[GGA-PBEsol] Ta8Zn, (110) film, about 14 Å thick: density of states within about 0.2 eV of the Fermi level = 0.954 states/eV per atom
[r²SCAN+SOC] ScPd7Ga2 (space group I4/mmm): density of states within about 0.2 eV of the Fermi level = 0.170 states/eV per atom
[r²SCAN] Ag5Cu4 (110) surface (space group I4/mmm), 8.0 Å film: work function = 4.4 eV
[HSE] HfTaAl4 (space group F-43m): density of states within about 0.4 eV of the Fermi level = 0.356 states/eV per atom
[HSE] FeB2O4 (space group C2/c), neutral antisite B on the Fe sublattice, 28-atom cell (remark: not the ground state): mean outward shift of the defect site's first shell of neighbours = -0.027 Å, largest shift of a host atom = 0.252 Å
[LDA] Pt3TeS5, neutral missing Pt atom (next to 5 S and 1 Te) in a sheet, 27-atom cell: theoretical widest gap near the Fermi level = 0.601 eV, theoretical gap between filled and empty levels = 0.601 eV
[PET-OMat-S (machine-learned potential)] Ag4Mn3Te8 (space group R-3m), Bi substituting for Mn, 1 in 6: substitution energy = 0.4 eV
[HSE] Ni2AuIn2 (101) surface (space group P4/mbm), 12.0 Å film: density of states within about 0.2 eV of the Fermi level = 0.394 states/eV per atom
[HSE] 3R-CuAlO2 (11-20) surface, 8.5 Å film: ionization energy = 5.4 eV
[r²SCAN] MnNiGe (space group Pnma): volume = 13 Å³/atom
[GGA-PBEsol] HfNb6AlC4 (space group P-6m2): density of states within about 0.4 eV of the Fermi level = 0.472 states/eV per atom
[rVV10] TeSeF (space group P-1), two-dimensional structure, 3 layers: cleavage energy = 0.5 J/m2
[PET-OMat-S (machine-learned potential)] NiSiSe (space group Pca21): lowest optical phonon at the zone centre (negative if imaginary) = 122.6 cm⁻¹
[r²SCAN] CaCrF6 (space group R-3): lattice constant a = 5.279 Å, lattice constant c = 14.23 Å; vs measured: a = 5.336, c = 14.153 Å (diffraction)
[r²SCAN+rVV10+SOC] OsRuRh8 (space group P2/m): density of states within about 0.4 eV of the Fermi level = 1.137 states/eV per atom
[vdW-DF-C09] NbS2 (space group P-6m2), two-dimensional structure, 4 layers: work function = 6.1 eV
[GGA-PBEsol] tI32-BaGe3, neutral C in an interstitial position, 32-atom cell, from the pure elements: formation energy = 2.3 eV
[LDA] YZrN2 (space group P4/mmm), neutral Zr-on-Y antisite, 32-atom cell, from the pure elements: formation energy = -0.4 eV
[HSE] matlockite-type BaFI (space group P4/nmm), (100) surface, 9.2 Å film: electron affinity = 1.3 eV
[r²SCAN+rVV10] Sr2Pd3 (space group C2/c), Ca substituting for Sr, 1 in 12 (remark: doubtful: it includes the strain energy of another functional's geometry): substitution energy = 0.0 eV
[r²SCAN] MgYPdAu, film, in (110) orientation,, about 12 Å thick, with Ag for the outermost Au: density of states within about 0.2 eV of the Fermi level = 0.598 states/eV per atom
[HSE] Sc4Ge2O (100) surface (space group I4/mmm), 4.1 Å film: theoretical band gap = 0.0 eV
[LDA] MoNiP (space group Pnma), Cr substituting for Mo, 1 in 8 (remark: doubtful: the run may have ended in a false, metastable or unconverged electronic or spin state): density of states within about 0.4 eV of the Fermi level = 0.813 states/eV per atom, net spin moment of the cell = 0.000 μB, largest spin moment on one atom = 0.000 μB
[HSE] Ta3Nb5P8 (space group Amm2), neutral missing P atom (site 3 of 6), 32-atom cell, from the pure elements (remark: doubtful: it includes the strain energy of another functional's geometry): formation energy = 4.5 eV
[GGA-PBEsol] Co3Cu2 (space group R-3m), (10-11) surface, 6.4 Å film: work function = 4.6 eV
[r²SCAN] Cd4FeOTe3Se (space group P1): volume = 28 Å³/atom
[HSE] La2Cu2O5 (space group Pbam), (100) surface, 5.4 Å film: density of states within about 0.2 eV of the Fermi level = 0.372 states/eV per atom
[r²SCAN] Ti2NbSi6 (space group C222): lattice constant a = 4.746 Å, lattice constant b = 8.194 Å, lattice constant c = 6.564 Å
[HSE] Sr2PdAg (010) surface (space group P21/m), 4.6 Å film (remark: doubtful): density of states within about 0.2 eV of the Fermi level = 0.559 states/eV per atom
[r²SCAN+rVV10] Lu2O2S (space group P-3m1), neutral missing O atom, 30-atom cell, from the pure elements: formation energy = 6.9 eV
[r²SCAN] Zr4Co4AlGa (space group C2/m): volume = 16 Å³/atom
[GGA-PBEsol] PtCo2Ni2Al5 (space group Cm): net magnetic moment = 0.1 μB/atom